{"compound": "rock-salt barium sulphide", "method": "G0W0 with spin-orbit coupling", "theoretical band gap [eV]": 3.8, "experiment": "band gap = 3.81 eV (NaCl type, single crystal, 2 K, indirect, X conduction band to Γ valence band)"}
{"compound": "Ba3Al2Ge3", "space_group": "Cmcm", "method": "DFT-PBEsol", "volume [Å³/atom]": 28}
{"compound": "Al7RuW12O48", "space_group": "P1", "method": "DFT-HSE06", "theoretical band gap [eV]": 2.2}
{"compound": "Ni3(BO3)2", "space_group": "Pnnm", "method": "DFT-r2SCAN", "volume [Å³/atom]": 9, "experiment": "volume = 9.07 Å³/atom (diffraction)"}
{"compound": "Chevrel-phase Mo3Se4(10-11)", "method": "r²SCAN+rVV10", "surface energy [J/m2]": 0.5}
{"compound": "PrNiSi2", "space_group": "Cmcm", "method": "DFT-r2SCAN", "remark": "4f levels left out", "theoretical band gap [eV]": 0.0}
{"compound": "columbite-type magnesium metavanadate", "space_group": "Pbcn", "system": "Li interstitial defect", "method": "DFT-r2SCAN", "binding energy of one added Li atom [eV]": 1.98, "voltage for one added Li atom [V]": 1.98, "volume that one added Li atom takes up [Å³]": 5.3, "change of the cell's net moment with one Li atom added [μB]": 1}
{"compound": "Mg3RhIn(041)", "space_group": "Cmcm", "method": "DFT-r2SCAN", "work function [eV]": 3.7}
{"compound": "silver tantalate", "space_group": "R-3c", "system": "B interstitial defect", "method": "DFT-r2SCAN", "volume that one added B atom takes up [Å³]": 14.8, "change of the cell's net moment with one B atom added [μB]": 1.29}
{"compound": "Cs2NaMoCl6 double perovskite", "space_group": "Fm-3m", "system": "(111) surface", "method": "r²SCAN+U+rVV10", "ionization potential [eV]": 5.1}
{"compound": "Gd3Sc5O12", "space_group": "Ia-3d", "method": "DFT-r2SCAN", "remark": "the magnetic order is undecided", "largest atomic moment [μB]": 6.90, "magnetisation [T]": 0.00, "lead of parallel spins over the best other order [meV per magnetic atom]": 0.0}
{"compound": "Sc2Fe3Ru", "space_group": "P63/mmc", "method": "r²SCAN+rVV10", "formation energy [eV/atom]": -0.2}
{"compound": "La2AuIn3", "space_group": "Pmm2", "method": "r²SCAN+rVV10", "remark": "the magnetic order is undecided", "largest atomic moment [μB]": 0.10, "magnetisation [T]": 0.03, "size of the spin polarisation at Fermi level [%]": 8}
{"compound": "Co2AlSi2(11-20)", "space_group": "P-3m1", "method": "RPBE", "adsorption energy of H by RPBE [eV]": -0.39, "adsorption energy of CO by RPBE [eV]": -1.62, "adsorption energy of H less that of CO by RPBE [eV]": 1.24}
{"compound": "Th3Pt3Sb4", "space_group": "I-43d", "method": "DFT-r2SCAN", "volume [Å³/atom]": 24}
{"compound": "D0a NbNi3(001)", "method": "RPA, on RPBE's structures", "adsorption energy of CO in the RPA [eV]": -1.11}
{"compound": "MgTe", "space_group": "F-43m", "system": "(100) surface", "method": "DFT-r2SCAN", "surface energy [J/m2]": 0.6}
{"compound": "Ga7Sn8OsF40", "space_group": "P-1", "method": "DFT-r2SCAN", "formation energy [eV/atom]": -2.6}
{"compound": "CsSbCl4", "space_group": "C2/m", "method": "vdW-DF3-opt2", "magnetic moment [μB/atom]": 0.0}
{"compound": "Gd5Sb3", "space_group": "P63/mcm", "method": "r²SCAN+rVV10", "shear modulus [GPa]": 35, "Young's modulus [GPa]": 90}
{"compound": "ScTa2Al4", "space_group": "I4/mmm", "method": "DFT-r2SCAN", "shear modulus [GPa]": 91, "Young's modulus [GPa]": 222}
{"compound": "Mg2SeS", "space_group": "R-3m", "method": "DD-RSH-CAM", "theoretical band gap by DD-RSH-CAM [eV]": 3.40}
{"compound": "Cu2BeGeTe4", "space_group": "I-4", "method": "r²SCAN+rVV10", "energy of the cheapest swap of two unlike atoms [eV]": 0.32}
{"compound": "Co2Ge", "space_group": "Pnma", "method": "DFT-r2SCAN", "magnetic moment [μB/atom]": 0.6}
{"compound": "Pd15InBi4", "space_group": "P4/mmm", "method": "DFT-r2SCAN", "density [g/cm³]": 12.46, "energy above competing phases [meV/atom]": 16, "cohesive energy [eV/atom]": 3.93, "states at Fermi level [per eV per atom]": 0.60}
{"compound": "Y7Cu3Te12", "space_group": "P1", "method": "DFT-HSE06", "theoretical band gap [eV]": 1.1}
{"compound": "TiVC2", "space_group": "R-3m", "method": "DFT-PBEsol", "bulk modulus [GPa]": 299}
{"compound": "LiTmW2O8", "space_group": "P2/c", "system": "(100) surface", "method": "DFT-r2SCAN", "surface energy [J/m2]": 0.5}
{"compound": "Y2Te2S", "space_group": "Fddd", "method": "r²SCAN+rVV10", "density [g/cm³]": 4.97, "energy above competing phases [meV/atom]": 25, "cohesive energy [eV/atom]": 5.26}
{"compound": "Pd3CuGa4", "space_group": "R3", "system": "neutral Pd vacancy", "method": "DFT-r2SCAN", "change of the net moment by a vacancy [μB]": 0.00}
{"compound": "Mg24Zn4Ni3GeO32(001)", "space_group": "I4/mmm", "method": "r²SCAN+U", "surface energy [J/m2]": 0.9}
{"compound": "Ni3Cu2Al", "space_group": "P-3m1", "method": "DFT-r2SCAN", "remark": "the magnetic order is undecided", "magnetic moment [μB/atom]": 0.1}